Within r2SCAN meta-GGA, Nb3Ru (Cmmm, #65) is found to have a volume of 17 Å³ per atom.

Ga7ZnZr2 (Immm, #71) was studied in GGA-PBE, where its density equals 6.83 g/cm³, its energy above competing phases equals 19 meV/atom, its cohesive energy equals 3.56 eV/atom and its states at Fermi level equals 0.31 per eV per atom.

Co2FeGeMn2 (P-3m1, #164) was studied in r2SCAN meta-GGA, where its largest atomic moment equals 3.20 μB, its magnetisation equals 1.34 T, its size of the spin polarisation at Fermi level equals 100 % and its lead of parallel spins over the best other order equals 29.8 meV per magnetic atom.

Within r2SCAN meta-GGA, SrAg2Sn2 (P4/nmm) is found to have a formation energy of -0.4 eV per atom.

Co2La (R3m, #160) (double counting: fixed, kelvin: 600) was studied in PBEsol+DMFT at 600 K with a fixed double counting, where its magnetic ions' share of the states at the poorer edge of the gap by DMFT, taken as 0 if there is no gap or a wide band sets it equals 0.0 %.

B2Mn2O6Zn (P21212, #18) was studied in r2SCAN+U, where its density equals 4.37 g/cm³.

zirconium fluoride (ZrF4) (I4/mmm, #139) was studied in PBE0, where its net magnetic moment equals 0.0 μB per atom.

Within GGA-PBE, Ti4Ni5Ge4 (P-43m) is found to have a formation energy of -0.6 eV per atom.

MgBeGe (P4/nmm) was studied in r2SCAN meta-GGA, where its density equals 3.80 g/cm³, its cohesive energy equals 3.19 eV/atom and its states at Fermi level equals 0.161 per eV per atom.

Within r2SCAN linear response, RbKPd2F6 (Pmma) is found to have a magnon bandwidth by linear response of 368 meV, a Curie-Weiss temperature by linear response of -1004 K and a magnon speed by linear response of 139.3 km/s.

BeLiN5Si3 (Cm, #8) was studied in r2SCAN meta-GGA, where its formation energy equals -1.3 eV per atom.

Ag2Se (Fd-3m) was studied in r2SCAN meta-GGA, where its density equals 2.68 g/cm³, its energy above competing phases equals 256 meV/atom and its cohesive energy equals 2.63 eV/atom. Experimentally, Ag2Se (P212121) has a cohesive energy of 2.91 eV per atom (heats of formation). Experimentally, Ag2Se (α, orthorhombic, P212121) has a density of 8.25 g/cm³ (pycnometric).

Within HSE06 hybrid DFT, Cs2P2Pt (C2/m, #12) is found to have a theoretical least direct gap of 1.70 eV.

Within HSE06 hybrid DFT, BaMgO8S2 (P-3m1, #164) is found to have a theoretical band gap of 7.6 eV.

CuF4Na2 (P21/c, #14) (bands: r2scan) was studied in constrained RPA (on r2SCAN's bands without spin), where its repulsion U in the frontier d bands by constrained RPA equals 6.0 eV, its ratio U/W of the frontier d bands by constrained RPA equals 29.36 and its ratio of the cost of moving an electron between two ions to its orbitals' spread by hopping equals 37.86.

Within r2SCAN+rVV10, F8SnZr (Cmmm, #65) is found to have a formation energy of -3.3 eV per atom.

Tl2Cu2SnS4 (C222) was studied in HSEsol, where its theoretical least direct gap equals 1.57 eV, its density equals 6.35 g/cm³ and its energy above competing phases equals 99 meV/atom.

Within GGA-PBE, Ni2Si2Y (I4/mmm, #139) is found to have a volume of 15 Å³ per atom. Experiment gives Ni2Si2Y (I4/mmm) a volume of 14.97 Å³/atom (diffraction).

Within r2SCAN+rVV10, AgCl3Hg (R3c, #161) is found to have a bulk modulus of 47 GPa.

NaBH4 (Cmc21) was studied in GGA-PBE, where its formation energy equals -0.3 eV per atom. As measured, NaBH4 (Fm-3m) has a formation enthalpy of -188.6 kJ/mol (298 K).

Within GGA-PBE, NbMnP (Pnma) (no spin) is found to have a shear modulus of 115 GPa and a Young's modulus of 299 GPa.

Cs2CuFeO4 (I-4, #82) was studied in r2SCAN+U, where its net magnetic moment equals 0.4 μB per atom.

Within r2SCAN+rVV10, Rb2KAcCl6 (Fm-3m) is found to have a net magnetic moment of 0.0 μB per atom.

Within HSE06 hybrid DFT, Ag2Cs2HfS4 (C222, #21) is found to have a theoretical band gap of 3.2 eV.

BaF9LiMgPb2 (Cm, #8) was studied in HSE06 hybrid DFT, where its theoretical least direct gap equals 6.29 eV, its density equals 6.25 g/cm³ and its energy above competing phases equals 23 meV/atom.

Within GGA-PBE, Os5W3 (P63/mmc, #194) is found to have a volume of 15 Å³ per atom.

Within r2SCAN meta-GGA, HHo3Mg3Pd3 (Amm2, #38) is found to have a volume of 19 Å³ per atom.

Ni2VSe4 (C2/m) was studied in r2SCAN+rVV10, where its volume equals 18 Å³ per atom.

Rb2VCl6 (I4/mmm) was studied in GGA-PBE, where its net magnetic moment equals 0.1 μB per atom.

Cu2ILa2 (R-3m, #166) was studied in GGA-PBE, where its volume equals 28 Å³ per atom.

Within r2SCAN meta-GGA, LaRhSn2 (Cmcm) is found to have a density of 8.17 g/cm³, an energy above competing phases of -19 meV/atom, a cohesive energy of 4.82 eV/atom and a states at Fermi level of 0.45 per eV per atom.

Within r2SCAN meta-GGA, In5Pt11 (P2/m, #10) is found to have a net magnetic moment of 0.0 μB per atom.